First-principles data

rhombohedral YSiTe3 [No. 148] was studied in HSE06, where its calculated least direct gap equals 1.83 eV and its calculated band gap with spin-orbit coupling equals 1.33 eV. hexagonal Ac4Ti3O12 [No. 173] was studied in HSE06, where its calculated least direct gap equals 4.53 eV and its calculated band gap with spin-orbit coupling equals 4.45 eV. rhombohedral SrTi(BO3)2 [No. 148] was studied in HSE06, where its calculated least direct gap equals 4.98 eV. monoclinic Na2InTi(PO4)3 [No. 9] was studied in HSE06, where its calculated least direct gap equals 4.16 eV and its calculated band gap with spin-orbit coupling equals 4.15 eV. KNa3Mg4H12 [Im-3] was studied in HSE06, where its calculated least direct gap equals 4.24 eV. Within HSE06, orthorhombic LaAcN2 [No. 33] is found to have a calculated least direct gap of 1.59 eV and a calculated band gap with spin-orbit coupling of 1.41 eV. rhombohedral ZnNbF6 [No. 148] was studied in r2SCANh, where its calculated least direct gap equals 1.93 eV, its calculated band gap with spin-orbit coupling equals 1.88 eV, its density equals 4.09 g/cm³ and its energy above competing phases equals 0 meV/atom. Within r2SCAN+U, Ti2SnO6 [Imma] is found to have a calculated least direct gap of 2.82 eV. tetragonal CdZn2BeS4 [No. 121] was studied in HSE06, where its calculated least direct gap equals 3.53 eV. Ba2HoInTe5 [Cmc21] was studied in HSE06 (remark: 4f levels left out), where its calculated least direct gap equals 1.41 eV and its calculated band gap with spin-orbit coupling equals 1.18 eV. Within HSE06, orthorhombic K2CaTaAs3 [No. 62] is found to have a calculated least direct gap of 1.44 eV. In2VO4(AsO4) [Amm2] was studied in HSE06, where its calculated least direct gap equals 4.32 eV. KTaN2 [R-3m] was studied in r2SCAN+rVV10, where its calculated least direct gap equals 2.19 eV. In the lab, KTaN2 (Pbca) shows a band gap of 2.5 eV (powder, diffuse reflectance). orthorhombic MgBe3Te4 [No. 31] was studied in HSE06, where its calculated least direct gap equals 3.03 eV. orthorhombic Nb2O5 [No. 32] was studied in r2SCAN, where its calculated least direct gap equals 2.15 eV. Measurements on Nb2O5 (orthorhombic, Pbam) find a band gap of 3.5 eV. Within HSE06, triclinic AgBi2TaO4(TeO3)2 [No. 2] is found to have a calculated least direct gap of 3.76 eV and a density of 7.83 g/cm³.